Formula & Space group & Case & Method & Remark & Result & experimental value \\
\hline
Ag$_2$AlCu$_2$ & R3m & -1.6% biaxial strain in the (0001) plane & DFT (PBEsol) & - & strain component in the direction normal to (0001) 1.310 % & - \\
Ba2ScTaO6 & P4/mmm & - & SevenNet-0 (machine-learned potential) & - & polycrystalline shear modulus in the Voigt-Reuss-Hill approximation 87.02 GPa; Young's modulus E in the Hill approximation 216.1 GPa; elastic tensor component C$_{11}$ 284.5 GPa; elastic tensor component C$_{12}$ 86.48 GPa; elastic tensor component C$_{13}$ 77.42 GPa; elastic tensor component C$_{33}$ 216.6 GPa & - \\
1T-HfSe$_2$ & - & +1% biaxial strain in the (0001) plane, other dimensions held & r2SCAN+rVV10 & - & computed electronic band gap 0.88 eV & unstrained HfSe2 (P-3m1): band gap 1.1 eV \\
TaSbO5 & Cmcm & - & PET-MAD-S 1.6 (machine-learned potential) & - & mean atomic volume 18.1 Å^3/atom & - \\
Fe$_6$Ga$_4$Li & R$\bar{3}$m & -3% biaxial strain in the (0001) plane & DFT (PBE) & - & magnetization M 1.06 μB/atom & - \\
ordered PbSe$_{0.5}$Te$_{0.5}$ & R$\bar{3}$m & at 1 GPa & PW91 & - & computed electronic band gap 0.43 eV & PbSe0.5Te0.5 (alloy, Fm-3m) at ambient pressure: band gap 0.3 eV (300 K, optical gap) \\
ordered Ti$_{0.5}$Zr$_{0.5}$N & P$\bar{6}$m2 & - & DFT (PBEsol) & - & density of states N(E) averaged over approximately E$_F$ ± 0.2 eV 0.657 states/eV per atom; mean magnitude of the group velocity on the Fermi surface 2.750 10⁵ m/s; spin polarisation of the electronic states near the Fermi level 18.02 %; maximum spin magnetic moment on a single atom 0.247 Bohr magnetons & - \\
F$_2$O$_5$Pb$_3$Tl$_2$ & I4/mmm & on the lattice of Pb3In2O5F2 & DFT (PBEsol) & - & harmonic average of the effective mass of holes over crystal directions 0.648 m_e & - \\
CdMnTe$_2$ & I$\bar{4}$2d & - & DFT (PBEsol) & not the ground state & magnetization M 1.25 μB/atom & - \\
CGe & P6$_3$/mmc & at 1 GPa & MACE-MPA-0+D3(BJ) (machine-learned potential) & - & mean atomic volume 14.9 Å^3/atom & - \\
InN$_7$Sc$_6$ & R$\bar{3}$m & -2% biaxial strain in the (0001) plane & DFT (PBEsol) & doubtful: the gap is so narrow that the bands may be crossed or inverted & computed electronic band gap 0.02 eV & - \\
O$_3$PbSn & Amm2 & +1.5% biaxial strain in the (010) plane & PET-MAD-S 1.6 (machine-learned potential) & - & mean atomic volume 14.1 Å^3/atom & unstrained O3PbSn (Fd-3m): volume 15.39 Å³/atom (diffraction) \\
BiBr$_6$CuK$_2$ & Fm$\bar{3}$m & at 4 GPa & DFT (PBE) & - & electron effective mass 0.27 m_e & - \\
MoNbTe$_4$ & - & 2D form, on the lattice of MoReTe4 & DFT (PBEsol) & - & mean nearest-neighbour distance 2.727 Å; out-of-plane distance between the outermost atoms 3.826 Å; average distance from the Nb site to its 8 nearest neighbors 2.905 Å & - \\
Cr$_2$Mg$_2$Nb$_2$O$_9$ & C2 & - & PBE+U & - & formation enthalpy -2.76 eV/atom & - \\
InGaAlP3 & P3m1 & - & GFN1-xTB (tight binding) & - & lowest ω$_{opt}$(Γ) (< 0 if imaginary) 49.98 cm-1 & - \\